DFT results

triclinic Li<sub>2</sub>C<sub>2</sub>N<sub>2</sub>SeS [P1, #1], P1 order with 56% unlike pairs by HSE06 -> cell volume per atom 22.2 A^3/atom
monoclinic Nb<sub>2</sub>HfTaC<sub>2</sub>N<sub>2</sub> [C2/m, #12] by r2SCAN -> cell volume per atom 11.2 A^3/atom
tetragonal intermetallic Lu<sub>2</sub>Pt<sub>2</sub>In [P4/mbm, #127] by rMS-RPBEl -> cell volume per atom 20.8 A^3/atom
Mo4Au3O12 [Im-3], +2% biaxial strain in the (001) plane by r2SCAN -> cell volume per atom 12.3 A^3/atom
α-BeO by r2SCAN -> cell volume per atom 6.9 A^3/atom; vs expt.: volume 6.90 Å³/atom (diffraction)
triclinic intermetallic Pd<sub>2</sub>Li<sub>13</sub> [P-1, #2] by PBEsol -> cell volume per atom 16.9 A^3/atom
cubic intermetallic Ni<sub>7</sub>Sn [Fm-3m, #225], at 1.5 GPa by MACE-MPA-0 (machine-learned potential) -> cell volume per atom 11.8 A^3/atom
monoclinic CdC<sub>2</sub>N<sub>2</sub>S<sub>2</sub> [C2/c, #15] by PBEsol -> cell volume per atom 18.6 A^3/atom